Simulation summary

BLYP predicts that Na2CdGe2S6 in Cc (remark: it relaxed far from the starting structure) has a length of lattice vector a of 7.799 Å, a unit-cell parameter b of 13.160 Å, a lattice constant c of 12.258 Å and an angle β between lattice vectors a and c of 100.99 degrees.

HSEsol predicts that B1 rubidium hydride has a length of lattice vector a of 5.927 Å. Experimentally, RbH (Fm-3m) has a = 6.05 Å (powder, 300 K).